Calculated properties

PBEsol run on Sr2MgAu in No. 160 finished: mean atomic volume = 35.9 Å³/atom
HSE03 run on La6MnZnN2 in No. 139 (remark: doubtful) finished: mean atomic volume = 25.5 Å³/atom
r2SCAN run on Hf3Zr in Cmmm finished: mean atomic volume = 22.7 Å³/atom
B3LYP run on MnGa2Se4 in No. 82 finished: mean atomic volume = 27.0 Å³/atom; vs measured: volume 24.76 Å³/atom (diffraction)